{"formula": "lanthanum gadolinium oxide La2GdO3", "sg": "P-3m1", "xc": "r2SCAN+rVV10", "volume per atom [Å³/atom]": 16.0}
{"formula": "palladium metaarsenate (PdAs2O6)", "sg": "P-31m", "xc": "HSE06", "volume per atom [Å³/atom]": 10.5}
{"formula": "intermetallic GdTl3", "sg": "Pm-3m", "experiment": "volume 25.79 Å³/atom (diffraction)", "xc": "r2SCAN", "volume per atom [Å³/atom]": 26.8}
{"formula": "calcium thorium arsenide CaTh3As4", "sg": "Pm-3m", "xc": "r2SCAN", "volume per atom [Å³/atom]": 27.1}
{"formula": "PdGeS", "sg": "Pca21", "xc": "r2SCAN+rVV10", "volume per atom [Å³/atom]": 17.1}
{"formula": "HgIn4Sb4Te", "sg": "R3m", "xc": "r2SCAN", "volume per atom [Å³/atom]": 35.3}
{"formula": "intermetallic La27Pt17Pb", "sg": "P1", "xc": "r2SCAN", "volume per atom [Å³/atom]": 28.4}
{"formula": "(NO2)8Pd(AsF6)7F6", "sg": "P-1", "xc": "r2SCAN+rVV10", "volume per atom [Å³/atom]": 12.0}
{"formula": "neodymium iridium germanide NdIrGe", "sg": "Pnma", "xc": "r2SCAN", "volume per atom [Å³/atom]": 20.1}
{"formula": "LiTaTeO6", "sg": "R3", "xc": "r2SCAN+rVV10", "volume per atom [Å³/atom]": 11.2}
{"formula": "LuPSe", "sg": "Pnma", "xc": "r2SCAN", "volume per atom [Å³/atom]": 20.1}
{"formula": "intermetallic TmNiIr", "sg": "Imma", "xc": "r2SCAN", "volume per atom [Å³/atom]": 15.9}
{"formula": "Sb2SiSe4", "sg": "R3m", "xc": "vdW-DF-cx", "volume per atom [Å³/atom]": 24.4}
{"formula": "germanium disulfide (GeS2)", "sg": "R-3m", "case": "ISPIN = 1", "experiment": "GeS2 (I-42d): volume 22.88 Å³/atom (diffraction)", "xc": "HSE06+D3", "volume per atom [Å³/atom]": 19.0}
{"formula": "intermetallic Mg17AuAl11", "sg": "Cm", "xc": "r2SCAN", "volume per atom [Å³/atom]": 19.5}
{"formula": "YSbSe3", "sg": "P21/m", "xc": "r2SCAN+D4", "volume per atom [Å³/atom]": 28.6}